Crystal, Symmetry, Method, Remark, top zone-centre optical mode [1/cm], experiment
spinel Cr2S4Zn, "Fd-3m, No. 227", r2SCAN+D3, D3 may have made this false; without LO-TO splitting, 393, -
spinel Fe2O4Zn, -, PBEsol, without LO-TO splitting, 693, "highest zone-centre phonon = 647 cm⁻¹ (spinel, 300 K, Raman spectroscopy)"
KPb2Cl5, P21/c, BEEF-vdW, without LO-TO splitting, 204, -
tiemannite (HgSe), -, revPBE+D3, without LO-TO splitting, 125, highest zone-centre phonon = 132 cm⁻¹ (far-infrared reflectivity)
magnetite (Fe3O4), Fd-3m, PBE, without LO-TO splitting, 599, "highest zone-centre phonon = 670 cm⁻¹ (cubic spinel (above Verwey transition), single crystal, 150 K, polarized Raman scattering)"
naquite (FeSi), -, revTPSS, without LO-TO splitting, 490, "highest zone-centre phonon = 454 cm⁻¹ (cubic B20, single crystal, 4 K, far-infrared reflectivity)"
FeSb2O4, P42/mbc, PBE+D3, D3 may have made this false; without LO-TO splitting, 686, highest zone-centre phonon = 709 cm⁻¹ (polarised Raman)
RuO2, P42/mnm, r2SCAN, without LO-TO splitting, 709, "highest zone-centre phonon = 716 cm⁻¹ (rutile, single crystal, B2g, highest of Raman-active modes only, Raman scattering)"
BiCu3S3, P212121, HSEsol, without LO-TO splitting, 358, "BiCu3S3 (P212121): highest zone-centre phonon = 331 cm⁻¹ (film, Raman)"
LiF, Fm-3m, r2SCAN+D3, without LO-TO splitting, 339, highest zone-centre phonon = 305.2 cm⁻¹
zircon-type O4PTb, -, "PET-OMat, harmonic, on a structure that the potential relaxed and DFT didn't", without LO-TO splitting, 1008, "highest zone-centre phonon = 1048 cm⁻¹ (295 K, micro-Raman)"
1T-Se2Zr, "P-3m1, No. 164", HSE06, without LO-TO splitting, 259, -